Computed values

r²SCAN run on B2 NiAl (Pm-3m) finished: r²SCAN fraction of the positive part of CTE(300 K) compensated by modes with γi < 0 = 0.00 %, mean linear thermal expansion coefficient at 300 K within the full quasi-harmonic approximation (r2SCAN) = 12.0 ppm/K, thermal mismatch stress per kelvin on silicon (r2SCAN thermal expansion) = 2.71 MPa/K [expt.: linear thermal expansion coefficient = 14.5 10⁻⁶/K (mean up to 600 C)]
r²SCAN run on Hf2Pd (I4/mmm) finished: atomic volume = 19.2 Å³/atom [expt.: volume = 19.48 Å³/atom (diffraction)]
r²SCAN run on WNiB2 (Amm2) finished: calculated band gap = 0.00 eV
r2SCAN+rVV10 run on Dy4Bi3Te (I4/mmm) finished: atomic volume = 30.3 Å³/atom